Calculated properties

Q: What does AM05 give for rock-salt SSr (Fm-3m, cubic)?
A: The cell volume per atom is 26.9 Å^3/atom.
When it is measured, the volume is 27.27 Å³/atom (diffraction).

Task: estimate the DFT (PBE) result for rhombohedral AlAs3GaIn2P (R3m, rhombohedral) (periodic 2/2 multilayer).
Answer: cell volume per atom 25.8 Å^3/atom

Task: estimate the PET-MAD-S 1.6 (machine-learned potential) result for trigonal AlGaN2 (P3m1, trigonal) (periodic 1/1 multilayer).
Answer: cell volume per atom 10.9 Å^3/atom

Q: What does MACE-MPA-0 (machine-learned potential) give for AuAgSn2 (Pmma)?
A: The cell volume per atom is 24.0 Å^3/atom.

Q: What does DFT (PBEsol) give for tetragonal Fe3Ni (P4/mmm, tetragonal)?
A: The cell volume per atom is 11.1 Å^3/atom.

Task: estimate the PET-OMat-S (machine-learned potential) result for tetragonal HgInNaSr (P4/mmm, tetragonal) (periodic 2/2 multilayer).
Answer: cell volume per atom 30.1 Å^3/atom

Task: estimate the SevenNet-0 (machine-learned potential) result for orthorhombic Cd2SSeTeZn (Pmm2, orthorhombic) (periodic 1/1 multilayer).
Answer: cell volume per atom 28.4 Å^3/atom

Task: estimate the rSCAN result for SnGeSi4 (I-4m2) (1 + 1 superlattice).
Answer: cell volume per atom 22.8 Å^3/atom

Q: What does PET-MAD-S 1.6+D3(BJ) (machine-learned potential) give for trigonal MoS2Te2W (P3m1, trigonal) (periodic 1/1 multilayer)?
A: The cell volume per atom is 21.1 Å^3/atom.

Task: estimate the DFT (PBEsol) result for trigonal AlAsGaN (P3m1, trigonal).
Answer: cell volume per atom 16.5 Å^3/atom

Q: What does r²SCAN+D3(BJ) give for orthorhombic SiSe2 (Ibam)?
A: The cell volume per atom is 28.0 Å^3/atom.
In the lab, it shows a volume of 28.25 Å³/atom (diffraction).

Q: What does r2SCAN meta-GGA give for tetragonal O6Sr2TiZr (P4/mmm, tetragonal) (periodic 1/1 multilayer)?
A: The cell volume per atom is 13.2 Å^3/atom.